HfS6TiZr (P3m1)
functional: MACE-MPA-0 (machine-learned potential)
shear modulus (Hill average): 53.28 GPa
Young's modulus (Hill average): 134.5 GPa
elastic constant C11: 254.4 GPa
elastic constant C12: 54.55 GPa
elastic constant C13: 22.90 GPa
elastic constant C33: 165.1 GPa

Se (P3121)
functional: PBE+D3(BJ)
shear modulus (Hill average): 18.96 GPa
Young's modulus (Hill average): 46.25 GPa
elastic constant C11: 35.65 GPa
elastic constant C12: 9.31 GPa
elastic constant C13: 26.79 GPa
experiment: shear modulus = 6.46 GPa (gray), Young's modulus = 24 GPa, C11 = 19.8 GPa (single crystal), C12 = 7.3 GPa (trigonal, single crystal, 298 K), C13 = 26.2 GPa (hexagonal, single crystal, 300 K)